Simulation summary

| Crystal | Symmetry | Case | Theory | Remark | Result | experiment |
|---|---|---|---|---|---|---|
| NbRhNi4 | F-43m, cubic | - | HSE06 | - | density of states within about 0.4 eV of the Fermi level 0.633 states/eV per atom | - |
| ordered Sn0.875Si0.125 | R3m, rhombohedral | - | GFN1-xTB (tight binding) | - | volume 33 Å³ per atom | - |
| SiO2 (silica) | Ibam, orthorhombic | under biaxial strain of -3.6% in the (010) plane, other dimensions fixed | PET-OMat-S (machine-learned potential) | - | energy relative to the unstrained cell 10.45 meV/atom; mean in-plane stress, positive in tension -3.740 GPa | - |
| B1 gallium nitride | - | biaxial ε∥ = -1%, (111) plane | HSE06 | - | lattice constant a 4.186 Å; density 7.584 g/cm³; mean distance to the nearest neighbour 2.093 Å; shortest distance from Ga to its first shell of neighbours 2.093 Å; longest distance from Ga to its first shell of neighbours 2.093 Å; strain normal to the (111) plane 0.333 % | unstrained GaN (wurtzite, P63mc): density = 6.15 g/cm³ |
| Y3AuCu2 | P4/mmm | - | PET-MAD-S 1.6 (machine-learned potential) | without LO-TO splitting | highest zone-center phonon frequency 161 cm⁻¹ | - |
| MgPt2Al | P4/mmm, tetragonal | - | mBEEF | - | volume 15 Å³ per atom | - |
| Ca3Pd6SnPb2 | Immm, orthorhombic | - | r2SCAN | - | density of states within about 0.4 eV of the Fermi level 0.454 states/eV per atom; highest zone-centre vibration of the computed cell 218.6 cm⁻¹; energy of mixing from CaPd2Sn and CaPd2Pb in the R-3m structure 0.083 meV/atom | - |
| Ba3Sr3As2PBr3 | Cm, monoclinic | biaxial ε∥ = +3.6%, (010) plane | r2SCAN | - | calculated band gap 1.6 eV | - |
| HfSiO4 | I41/amd | +0.5% uniaxial strain along [001] | r2SCAN | without LO-TO splitting | highest zone-center phonon frequency 1021 cm⁻¹ | unstrained HfSiO4 (I41/amd): highest zone-centre phonon = 1022 cm⁻¹ (powder, Raman spectroscopy) |
| Rb2NaGaI4 | P2/m, monoclinic | - | LDA | - | calculated smallest direct gap 2.971 eV | - |
| ScCo2Hf | Fm-3m, cubic | - | HSE03 | - | calculated band gap 0.0 eV | - |
| BaSiF6 | Fm-3m | - | PBEsol+D3 | - | lowest optical phonon at the zone centre (negative if imaginary) -57.49 cm⁻¹ | - |
| CaZnP | C2/m, monoclinic | uniaxial strain ∥ [010]: +3% | r2SCAN+rVV10 | - | volume 21 Å³ per atom | - |
| ordered KInSi0.5Ge1.5O6 | P1, triclinic | - | r2SCAN | - | static dielectric constant 8 | - |
| Ca2NH (calcium nitride hydride) | R3m, rhombohedral | - | HSE06+BSE | - | binding energy of the lowest direct exciton 0.518 eV; energy of the lowest bright exciton 2.554 eV | - |
| Ti3Ir2CoAl3 | P-62m, hexagonal | - | PBEsol | - | formation energy -0.8 eV per atom | - |